DFT results

NbZr2TiO8 [P-4m2, No. 115] / DFT-PBE / formation energy -3.01 eV per atom
MoSeS (molybdenum sulfoselenide) [C2/m, No. 12], (100) in-plane biaxial strain of +2% / GFN1-xTB (tight binding) (remark: doubtful: it relaxed to a cell whose proportions differ from the given one's by over 8%) / calculated band gap 0.85 eV; vs experimental value: MoSeS (P3m1): optical gap = 1.78 eV (film, 1 layer, 0 K, photoluminescence of the neutral exciton)